First-principles data

DFT (PBEsol) gives Eu2Zn7Al [P-4m2] a mean atomic volume of 19 Å3/atom.
r2SCAN meta-GGA gives Cu2CdSnTe4 [I-42m] a unit-cell parameter a of 6.256 Å, a lattice constant c of 12.37 Å, a D_calc of 5.958 g/cm³ and an average nearest-neighbor distance of 2.645 Å. Experimentally, it has a = 6.198, c = 12.256 Å (powder) and a density of 6.1318 g/cm³ (tetragonal, calculated from lattice parameters, X-ray diffraction).
mBJ predicts that CO2-III [Cmce] (at 2 GPa) has an average electron effective mass of 1.77 m_0.
optPBE-vdW predicts that CoSeS [Pmn21] (no spin) has a DOS within ~0.4 eV of EF of 0.752 states/eV per atom.
PBEsol+DMFT gives W3NbSe8 [P-6m2] a largest persistent d-electron local moment in the paramagnet of 0.228 μ_B, a maximum equal-time d-shell moment of 1.709 μ_B and a quasiparticle mass renormalisation of 1.123.
r2SCAN+D3(BJ) gives SnSe2 [P-3m1] (on the lattice of SnS2) a lowest q = 0 optical phonon frequency ν_opt (minus sign if imaginary) of 138.2 cm^-1.
rev-vdW-DF2 gives CdGeI4 [C2/m] (at 8 GPa) a mean atomic volume of 29 Å3/atom.
HISS+SOC gives ordered TiSe1.5Te0.25S0.25 [P1] (on the lattice of Mo4Se6TeS) a DOS within ~0.4 eV of EF of 0.152 states/eV per atom.
PET-OMAD-S (machine-learned potential) gives Y2Pt3PdSn2 [P3m1] a Hill-averaged shear modulus GH of 51.89 GPa, a Young's modulus (Voigt–Reuss–Hill average) of 137.4 GPa, a C11 of 211.3 GPa, a C12 of 118.3 GPa, a C13 of 80.57 GPa and a C33 of 196.9 GPa.
DFT (PBEsol) predicts that Hf2ZrVO8 [Pmm2] has a mean atomic volume of 19 Å3/atom.
DFT (PBEsol) predicts that Rb4ZnCdGeSn [Cm] has a mean atomic volume of 37 Å3/atom.
r2SCAN meta-GGA predicts that anticotunnite Li2O (-1.5% uniaxial strain along [001]) has a mean atomic volume of 8 Å3/atom. Measurements on unstrained Li2O (Fm-3m) find a volume of 8.22 Å³/atom (diffraction).
SevenNet-0 (machine-learned potential) predicts that Ba2Zn2Sn [C2/c] has an incompressibility of 27 GPa.
PBEsol+SOC gives CePd2Zn3 [P6/mmm] (on the lattice of CeFe2Zn3) a total magnetic moment per atom of 0.0 μ_B/atom.
DFT (PBEsol) gives AuCuFe2O4 [P-6m2] (+1.2% biaxial strain in the (0001) plane) (remark: doubtful: it relaxed to a cell whose proportions differ from the given one's by over 8%) a mean atomic volume of 10 Å3/atom.
HISS+SOC predicts that ordered TaGa0.75Al0.25 [Pmm2] (+1.5% uniaxial strain along [001]) has a mean atomic volume of 16 Å3/atom.